Calculations on Nb2RhNiCu2Al2 in P-4m2 with PBEsol yield a volume of 13.8 Å3/atom.
Calculations on tetragonal perovskite BaPbO3 (+1% biaxial strain parallel to (100)) with MACE-MPA-0 (machine-learned potential) yield a volume of 16.6 Å3/atom. Experiment gives unstrained BaPbO3 (C2/m) a volume of 15.47 Å³/atom (diffraction).
Calculations on YNiB2 in Amm2 (pressurized to 2 GPa) with HISS (remark: without LO-TO splitting) yield a highest Γ-point phonon frequency of 1072 cm⁻¹.
With r2SCAN, we obtain for Al2S2Se in Cc (keeping the Ga2S2Se lattice) (remark: without LO-TO splitting) a highest Γ-point phonon frequency of 504 cm⁻¹.
With HSE06, we obtain for V5Ge in Cmmm a volume of 13.1 Å3/atom.
With r2SCAN, we obtain for Y3Ag in P4/mmm a computed VBM–CBM gap of 0.00 eV.
With WC, we obtain for wurtzite CdSe (uniaxial strain ∥ [11-20]: -1.5%) a volume of 28.6 Å3/atom. In the lab, unstrained CdSe (P63mc) shows a volume of 28.05 Å³/atom (diffraction).
With HSE06, we obtain for La4S2TeSeH4 in C2/m (+1.5% biaxial strain parallel to (010)) a computed Eg (direct) of 2.791 eV.